First-principles data

Compound	Symmetry	System	Theory	Calculated bandgap [eV]	expt.
tetragonal B₇N₄As₃	I4̄m2, No. 119	cell parameters taken from B₇N₄P₃	HSE06 hybrid DFT	0.51	-
BiPSe3	R3m	at 3 GPa	r2SCAN meta-GGA	0.48	-
rhombohedral HgZnSe₂	R3m, No. 160	-	HSE06 hybrid DFT	0.74	-
PtIrAl2	I-4m2	-	vdW-DF	0.00	-
orthorhombic TaMoSi	Cmcm, No. 63	-	HSE06 hybrid DFT	0.00	-
tetragonal SrTiN₂	I4̄2d, No. 122	-	optB88-vdW	2.44	SrTiN2 (P4/nmm): band gap = 1.63 eV (polycrystal, optical absorption edge)
GaAlBAs3	P3m1	+3% biaxial strain in the (0001) plane	HSE06 hybrid DFT	0.76	-
monoclinic NbVB₈	C2/m, No. 12	-	PBEsol+DMFT	0.00	-
rhombohedral Mg₂Cd₃S₅	R3̄m, No. 166	+2% (101̄0) biaxial strain, out-of-plane dimension fixed	SCAN0	2.91	-
tetragonal SrAu₄ZnIn	I4̄m2, No. 119	-	HISS	0.00	-
trigonal In₂Ga₂S₃Se	P3m1, No. 156	P = 1.5 GPa	HSE06+D3	1.88	-
tetragonal LaAuZnAl₂	I4̄m2, No. 119	-	HSE06 hybrid DFT	0.00	-
trigonal Ir₂Al₂Ge	P3̄m1, No. 164	-	HISS	0.00	-
rhombohedral SrSnO₃	R3̄, No. 148	-	HSE06 hybrid DFT	4.54	SrSnO3 (Pnma): optical gap = 3.88 eV (298 K, direct allowed, undoped sample, UV-visible absorption)
hexagonal ScTe	P6₃/mmc, No. 194	under biaxial strain of +0.8% in the (0001) plane	HSE06 hybrid DFT	0.00	-
monoclinic Rb₃LaCl₆	C2/m, No. 12	-	PBEsol+SOC	4.58	-
cubic KLiGeCl₆	F4̄3m, No. 216	-	r2SCANh	3.06	-
NbZn2Ga	P4/mmm	-2.25% uniaxial strain along [100]	HSE06 hybrid DFT	0.00	-
monoclinic HgV₂O₆	C2/m, No. 12	-	MVS	2.82	-
cubic Pd₂CuAs	Fm3̄m, No. 225	-	HSE06 hybrid DFT	0.00	-
chalcopyrite BeSiAs2	I-42d	-	HSE06 hybrid DFT	1.69	-
Ag2Ga2GeO6	C2/m	at 9 GPa	DD-r2SCANH	3.65	-
TePCl	P3m1	-	rVV10	0.58	-
orthorhombic CuCrO₂	Cmcm, No. 63	under uniaxial strain of -3% in the [100] direction	HSE06 hybrid DFT	3.21	unstrained CuCrO2 (R-3m): band gap = 3.2 eV